Compound	Symmetry	System	Functional	Theoretical smallest direct gap [eV]	expt.
ordered Ga0.5Al0.5As	P3m1	-	GW (G0W0 from PBE)	1.294	-
La5YO9	Cm	-3.6% biaxial strain in the (010) plane	HSE06@PBE	5.718	-
ordered Mo0.5W0.5O3	Amm2	(001)-plane biaxial strain: -1.6%	LDA	1.538	-
Pb4SnSe5	I4/mmm	-	LAK	0.519	-
ordered Zr0.5Ti0.5O2	I-4m2	(001)-plane biaxial strain: +2%	GW (G0W0 from PBE)	3.897	unstrained Zr0.5Ti0.5O2 (alloy, Pbcn): band gap 3.65 eV (diffuse reflectance at room temperature)
ordered InP0.5As0.25Sb0.25	P-4m2	under 4 GPa	HSE06	0.753	-
ordered AlSe0.75S0.25	P3m1	-	PBEsol+D3	2.237	-
Li7BiO6	R3	-	HSE06@PBE	3.835	-
NaCa2Ta3O10	P4/mmm	-	HSE06@PBE	4.461	-
ZrSiC2	P63mc	-	HSE06	1.269	-
Ge2O3H2	R-3	-	LDA	4.637	-
HfI4 (hafnium tetraiodide)	P2/c	-	LDA	1.973	-